Computed values

DFT-PBE run on iron metagermanate (space group C2/c), -1.5% equibiaxial strain in (001) finished: cell length a = 10.35 Å, cell parameter along the b axis = 8.954 Å, unit cell dimension c = 5.280 Å, calculated density = 4.965 g/cm³, average nearest-neighbor distance ⟨d_NN⟩ = 1.828 Å, distance from iron to the closest atom in its first coordination shell = 1.965 Å; vs expt.: FeGeO3 (C2/c): a = 9.787, b = 9.132, c = 5.195 Å (powder, X-ray diffraction, on the paper's own axes)
EAM (force field) run on CoNi4Cu5 (space group P-6m2), +3% equibiaxial strain in (0001) finished: cell volume per atom = 12.0 Å3/atom
PW91 run on ScTeCl, atomically thin sheet, +2% uniaxial strain along the shortest lattice vector finished: ionization energy = 6.97 eV
PBE+U run on FeCoCr4O8 (space group Imm2) finished: ΔE_f = -2.15 eV atom⁻¹
PBE+U run on ordered In0.5Ga0.5FeO3 (space group P-3m1), (0001)-layered antiferromagnetic order (remark: doubtful: it includes the strain energy of another functional's geometry) finished: energy difference E − E(FM start) = -28.12 meV per Fe atom
DFT-PBE run on Er14CrSn2As12 (space group R3) finished: cell length a = 12.20 Å, unit cell dimension c = 15.79 Å
DFT-PBE run on Rb4SnO4 (space group P-1), +1% strain applied along the [100] axis finished: longest Rb–neighbour distance in the first coordination sphere = 3.251 Å, mean strain normal to the load axis = -0.297 %
DFT-PBEsol run on Mn2VSbSe5, atomically thin sheet finished: calculated VBM–CBM gap = 0.00 eV
PBE0@PBE run on Ga5AlN6 (space group P3m1) finished: calculated VBM–CBM gap = 4.14 eV
DFT-PBEsol run on lonsdaleite (C) (space group P63/mmc), at 6 GPa finished: calculated lowest direct bandgap = 4.931 eV; vs expt.: C (diamond, Fd-3m) at ambient pressure: smallest direct gap 7.4 eV (single crystal, 300 K, type IIa, optical)
DFT-PBEsol run on ScCuZr2O6 (space group I-42m) finished: electron band mass = 0.45 m0
SevenNet-l3i5 (machine-learned potential) run on Ag2PbGeO4 (space group P-3m1) (remark: without LO-TO splitting) finished: top zone-centre optical mode = 560 cm-1
DFT (r2SCAN) run on W3MoO12 (space group Pmm2) finished: ΔE_f = -2.24 eV atom⁻¹
rigid-ion Morse (force field) run on TiSi2O6 (space group C2) finished: cell volume per atom = 14.4 Å3/atom
MACE-MPA-0 (machine-learned potential) run on HfGeSi2O8 (space group R3m) (remark: without LO-TO splitting) finished: top zone-centre optical mode = 1113 cm-1
DFT (r2SCAN) run on CsPb4As3 (space group P4/mmm) finished: calculated density = 6.894 g/cm³, average nearest-neighbor distance ⟨d_NN⟩ = 3.135 Å, cell length a = 5.034 Å, unit cell dimension c = 11.28 Å, mean Pb-site bond distance (CN = 9) = 3.347 Å
GW (G0W0@PBE) run on 1T-tin diselenide, +1% equibiaxial strain in (0001) finished: calculated lowest direct bandgap = 1.041 eV; vs expt.: unstrained SnSe2 (CdI2 type, P-3m1): smallest direct gap 1.97 eV (single crystal, 77 K, allowed direct transitions, optical absorption edge)
optB86b-vdW run on CdMn3Te4 (space group P-3m1) finished: ΔE_f = -0.08 eV atom⁻¹
DFT (r2SCAN) run on hafnium germanate (space group R-3m) finished: cell volume per atom = 9.9 Å3/atom; vs expt.: HfGeO4 (I41/a): volume 10.34 Å³/atom (diffraction)
PET-MAD-S 1.6 (machine-learned potential) run on InScN2 (space group P3m1), P3m1 order with 38% unlike pairs finished: E − E(P3m1 order, 25% unlike pairs) = 3.356 meV atom⁻¹
PBE+U run on Na4AuVO5 (space group Cmcm) finished: magnetic moment per atom = 0.14 Bohr magnetons per atom
vdW-DF-cx run on ordered ZnS0.5Se0.5 (space group P-4m2) finished: energy relative to the Cm phase = 3.67 meV atom⁻¹
DFT-PBE run on ordered Al0.5Ga0.5P0.625As0.375 (space group Cm) finished: ΔE_f = -0.48 eV atom⁻¹
DFT (r2SCAN) run on zinc-blende nickel oxide finished: density of states within about 0.2 eV of the Fermi energy = 0.722 states/eV per atom, avg. Fermi velocity v_F = 2.059 10⁵ m/s, spin polarization near the Fermi level = -99.98 %, maximum local spin moment = 1.631 Bohr magnetons; vs expt.: NiO (Fm-3m): ordered moment 1.8 μB (for Ni, antiferromagnetic)